First-principles data

(100)-oriented PdIrSi2 surface (Pmn21, no. 31), 5.2 Å slab; PBEsol; surface energy γ: 2.02 J m⁻²
RhPt (R-3m), neutral Pt-on-Rh antisite, 32-atom cell, Pt-rich; SevenNet-l3i5 (machine-learned potential); defect formation energy: -0.05 eV
InGaTe2 (I4/mcm); PBEsol; V/N: 28.5 Å3/atom
MoWS2Se2 (P-6m2, no. 187); HSE06; calculated widest band gap in the vicinity of the Fermi level: 1.385 eV; calculated highest occupied to lowest unoccupied eigenvalue gap: 1.385 eV; vs measured: MoWS2Se2 (alloy, P63/mmc): optical gap 1.74 eV (nanostructure, UV-Vis absorbance)
MoWNb2O8 (Pmmm, no. 47), As atom occupying an O lattice site (next to 1 Nb and 2 W), 6.25% As doping; PBEsol; length of lattice vector a: 2.871 Å; lattice parameter b: 6.839 Å; c lattice constant: 7.301 Å; average distance from the dopant site to its 3 nearest neighbors: 2.298 Å; relative change in volume per atom: 5.731 %
MoWSe2Te2 (P3m1, no. 156), Bi atom occupying a Te lattice site (next to 3 W), 1/8 substitution; PBE+D3(BJ); length of lattice vector a: 3.384 Å; c lattice constant: 13.27 Å; average distance from the dopant site to its 3 nearest neighbors: 2.876 Å; relative change in volume per atom: -0.038 %
(11-20)-oriented AlGa2PAs2 surface (P3m1, no. 156), 8.0 Å slab; SCAN; E_vac − E_CBM: 4.06 eV
normal spinel magnesium indium oxide; HSE06; calculated widest band gap in the vicinity of the Fermi level: 3.559 eV; calculated highest occupied to lowest unoccupied eigenvalue gap: 3.559 eV
Si2CGe (R3m, no. 160), neutral C vacancy, 28-site supercell, all Δμ = 0 relative to the elemental phases; MACE-MPA-0 (machine-learned potential); defect formation energy: -0.75 eV
SnNaP (P63mc, no. 186), neutral P self-interstitial, 24-site supercell, all Δμ = 0 relative to the elemental phases; r2SCAN; defect formation energy: 1.67 eV
GeBiSbSe4 (R3m), sheet, 2 layers; LDA; cleavage energy: 0.40 J m⁻²
cuprite (cuprous oxide), F atom occupying an O lattice site, 12.5% F doping; r²SCANh (remark: doubtful: the moment doesn't fit the electron count, so bands are partly filled on this k-mesh); calculated widest band gap in the vicinity of the Fermi level: 0.518 eV; calculated highest occupied to lowest unoccupied eigenvalue gap: 0.000 eV; total spin moment ms of the cell: 0.750 μ_B; largest on-site spin moment: 0.046 μ_B; vs measured: undoped Cu2O (cuprite, Pn-3m): band gap 2.0 eV
TlKI2 (P4/mmm, no. 123), neutral interstitial Cu atom, 32-site supercell, all Δμ = 0 relative to the elemental phases; MACE-MPA-0 (machine-learned potential); defect formation energy: 0.90 eV
HfTi3O8 (Immm), V substituting for Ti (site 1 of 2), 1 in 9; PBEsol (remark: doubtful: the run may have ended in a false, metastable or unconverged electronic or spin state); largest on-site spin moment: 0.669 μ_B
W3TeS5 (Cm); LDA (remark: doubtful: it includes the strain energy of another functional's geometry); excess enthalpy over a mechanical mixture of R3m WS2 and R3m WTe2: 22.30 meV atom⁻¹
AlGaRu2 (P4/mmm, no. 123); PBEsol; enthalpy of formation: -0.47 eV/atom
(11-20)-oriented GaInP2 surface (R-3m, no. 166), 3.7 Å slab; r2SCAN; surface energy γ: 0.44 J m⁻²
CuSnO2 (P4mm); PBE+D3(BJ) (remark: doubtful); c lattice constant: 4.226 Å; average spacing between adjacent layers: 4.226 Å
BiSbSeTe2 (R3m, no. 160), neutral Te self-interstitial, 35-site supercell; PBE+D3(BJ); calculated highest occupied to lowest unoccupied eigenvalue gap: 0.081 eV
Cr2Ta (Fd-3m, no. 227); PBE; length of lattice vector a: 6.929 Å; vs measured: a = 6.985 Å
SrBa3Cl8 (Pm-3m, no. 221); LDA; V/N: 29.3 Å3/atom
Cd6S5Se (P3m1, no. 156), neutral Cd vacancy (site 4 of 6), 36-site supercell; r2SCAN; average outward movement of the atoms coordinating the defect site: -0.069 Å; largest displacement of a host atom: 0.128 Å
germanium dioxide (P6422, no. 181); PBE; ρ: 3.441 g cm⁻³; mean nearest-neighbor separation: 1.750 Å; length of lattice vector a: 5.426 Å; c lattice constant: 5.941 Å; average nearest-neighbor distance around Ge (CN = 4): 1.750 Å; vs measured: GeO2 (amorphous, vitreous): density 3.637 g/cm³ (298 K)
InGaO2, Cd substituting for In in a sheet, 25% Cd; PBEsol (remark: doubtful); work function φ: 4.25 eV
(100)-oriented NiCoFe surface (C2/m, no. 12), 17.8 Å slab; LDA (remark: doubtful); magnetic moment: 1.15 μB/atom
nickel monosilicide, film, in (001) orientation,, ~11 Å thick, outermost Ni replaced by Pd; r2SCAN; work function φ: 4.58 eV
NaSbSSe (R3m, no. 160), neutral interstitial H atom, 28-site supercell; HSE06 (remark: doubtful); total spin moment ms of the cell: 1 μ_B
Sn3TiS4Te3Se (Cm, no. 8); PET-OMAD-S (machine-learned potential); Voigt–Reuss–Hill shear modulus: 16.34 GPa; isotropic Young's modulus in the Voigt–Reuss–Hill (VRH) scheme: 41.85 GPa; maximum zone-centre vibrational frequency of the computational cell: 317.2 cm^-1; excess enthalpy over a mechanical mixture of C2/m TiSn3S4Te4 and C2/m TiSn3S4Se4: 7.433 meV atom⁻¹; isotropic Poisson ratio (VRH): 0.280; longitudinal sound speed in the polycrystalline material: 3.176 km s⁻¹
Ni2SbTe2 (P63/mmc, no. 194), 2D sheet, 2L; LDA; cleavage energy: 0.44 J m⁻²
Ba4H3FCl4 (I-42m, no. 121); PET-MAD-S 1.6 (machine-learned potential); enthalpy of formation: -2.32 eV/atom
RhCo (Pmmn), (100) surface, 9.1 Å film; optB88-vdW; magnetic moment: 1.06 μB/atom
rhombohedral germanium selenide (R3m, no. 160), 2D sheet, number of layers: 1; rev-vdW-DF2; mean nearest-neighbor separation: 2.557 Å; thickness excluding van der Waals radii: 1.454 Å; length of lattice vector a: 3.642 Å